Simulation summary

## BaCdOPo [P63mc], +0.75% biaxial strain in the (10-10) plane
HSE06 results
calculated smallest direct gap: 1.432 eV

## trigonal Zr₃S₄Se₂ [No. 156]
HSE06 results
calculated smallest direct gap: 1.829 eV

## tetragonal Ga₂AlP₃ [No. 119], 1.5 GPa
r2SCAN results
calculated smallest direct gap: 2.066 eV

## K2SO4 [I4/mmm]
HSE06 results
calculated smallest direct gap: 2.801 eV

## hexagonal Al₄SiC₄ [No. 186], uniaxial strain ε = +1.5% along [11-20]
PBEsol results
calculated smallest direct gap: 1.674 eV
lab value: unstrained Al4SiC4 (hexagonal wurtzite-type Al4SiC4, P63mc): smallest direct gap = 3.2 eV (phase modulated spectroscopic ellipsometry)

## rock-salt thallium monobromide [No. 225]
optB88-vdW results
calculated smallest direct gap: 2.223 eV
lab value: TlBr (Pm-3m): smallest direct gap = 3.05 eV (optical)

## hexagonal NaAgTe [No. 194]
HSE06 results
calculated smallest direct gap: 1.148 eV

## cubic Ba₂GaVO₆ [No. 225]
mBJ results
calculated smallest direct gap: 2.205 eV